InAlO3 (space group P6_3/mmc) by an optimally tuned hybrid with spin-orbit coupling -> computed band gap 5.27 eV
tristrontium aluminate (space group R-3) by an estimate of Ce³⁺'s light (r²SCAN+U ΔSCF and a learned potential's force constants, scaled to measurement) -> estimated photon energy of 5d → 4f emission from trivalent cerium 2.72 eV